DFT results

GGA-PBEsol predicts that the (100) surface of Y2Au2Sn (P42/mnm) (11.7 Å film) has a calculated Eg of 0.00 eV.
HSE12s gives Zr4CoAg (P4/mmm) a calculated Eg of 0.00 eV.
optPBE-vdW predicts that a hexagonal YNiSn(10-10) slab (No. 189) (18.7 Å slab) has a calculated Eg of 0.00 eV.
LDA gives a tetragonal Tl2ZnF4(1 0 0) slab (No. 139) (10.3 Å slab) a calculated Eg of 2.97 eV.
r2SCAN+D3(BJ)-ATM+SOC predicts that hexagonal La6GaSb2 (No. 189) has a calculated Eg of 0.00 eV.
HSE gives the (100) surface of LaSc2Ga4 (Immm) (10.2 Å film) a calculated Eg of 0.00 eV.
HSE gives rhombohedral Fr3K2AgSbP (No. 160) a calculated Eg of 1.27 eV.
rVV10 gives an isolated sheet of rhombohedral ScBiTe3 (No. 160) (2L) a calculated Eg of 0.22 eV.
GGA-PBEsol predicts that a monoclinic ordered Sn0.5Ge0.5Te(0 1 0) slab (No. 8) (4.3 Å slab) has a calculated Eg of 0.49 eV.
r²SCAN predicts that Ni9Al2Si (P4/mmm) has a calculated Eg of 0.00 eV.
GGA-PBEsol predicts that a monoclinic ordered RbCl0.8I0.2(1 0 0) slab (No. 12) (13.7 Å slab) has a calculated Eg of 3.28 eV.
HSE12s predicts that a monoclinic ScBi3O6(0 1 0) slab (No. 14) (9.2 Å slab) has a calculated Eg of 3.28 eV.
HSE gives a tetragonal Pd3Al(1 0 1) slab (No. 140) (4.4 Å slab) a calculated Eg of 0.00 eV.
GGA-PBEsol gives a cubic Pd2AgSb(1 1 0) slab (No. 225) (9.1 Å slab) a calculated Eg of 0.00 eV.
vdW-DF2 predicts that the (001) surface of Pd6AuIn5 (Immm) (20.5 Å film) has a calculated Eg of 0.00 eV.
GW (G₀W₀@r2SCAN) gives the (010) surface of IrAsTe (P21/c) (12.3 Å film) a calculated Eg of 0.50 eV.
GGA-PBEsol predicts that a tetragonal IrRh4(1 1 0) slab (No. 87) (4.2 Å slab) has a calculated Eg of 0.00 eV.
GGA-PBEsol gives a monoclinic Y3Sc2AlN6(0 1 0) slab (No. 12) (9.8 Å slab) a calculated Eg of 0.84 eV.
r2SCAN-L gives tetragonal Ti3Al (No. 139) a calculated Eg of 0.00 eV. When Ti3Al (P63/mmc) is measured, the band gap is 0 eV (metallic, no gap).
HSE predicts that the (10-10) surface of HfNi3Zn2 (P-3m1) (3.6 Å film) has a calculated Eg of 0.00 eV.
r²SCAN gives a tetragonal Hf6MoAl(1 0 0) slab (No. 139) (4.5 Å slab) a calculated Eg of 0.00 eV.
HSE predicts that CdZn2SSe2 (I-4m2) has a calculated Eg of 2.10 eV.
HSE gives a tetragonal Pt3AuZn4(1 1 0) slab (No. 123) (4.0 Å slab) a calculated Eg of 0.00 eV.
HSE gives orthorhombic ordered In0.75Ga0.25As (No. 38) a calculated Eg of 0.52 eV. When In0.75Ga0.25As (alloy, F-43m) is measured, the band gap is 0.57 eV (12 K, band-to-band photoluminescence peak).